Q: What does DFT-HSE06 give for trigonal Sn3As2S6 (P-3)?
A: The formation enthalpy is -0.2 eV per atom.

Q: What does HISS give for an alpha-silver metavanadate(0 0 1) slab (C2/c) (10.6 Å thin film)?
A: The calculated band gap is 3.9 eV.

Task: estimate the HSE06+D3(BJ) result for orthorhombic Bi2TeO5 (Aem2).
Answer: calculated largest eigenvalue gap in the neighborhood of the Fermi level 3.193 eV and calculated gap between the highest occupied and lowest unoccupied levels 3.193 eV
As measured, Bi2TeO5 (Aem2) has a band gap of 3.21 eV.

Q: What does rMS-RPBEl give for the (110) surface of Al2SSe2 (Imm2) (10.8 Å film)?
A: The E_vac − E_VBM is 6.4 eV.

Task: estimate the DFT-HSE06 result for a rhombohedral In4GaAs3Sb2(11-20) slab (R3m) (4.4 Å thin film).
Answer: E_vac − E_CBM 3.4 eV

Task: estimate the r²SCAN+D3(BJ) result for monoclinic InSbTe3 (P2/m).
Answer: crystal density 6.449 g/cm^3, average distance from each atom to its closest neighbor 2.968 angstrom, unit cell dimension a 7.354 angstrom, unit cell dimension b 4.248 angstrom, cell length c 10.50 angstrom and cell angle beta (conventional cell) 103.5 °

Q: What does DFT-PBEsol give for trigonal niobium monosulfide (P3m1)?
A: The electronic DOS in a window of about ±0.4 eV centered on the Fermi energy is 0.573 states/eV per atom.

Q: What does DFT-HSE06 give for the (010) surface of GaAl3P2Sb2 (Cm) (10.3 Å film)?
A: The E_vac − E_VBM is 5.6 eV.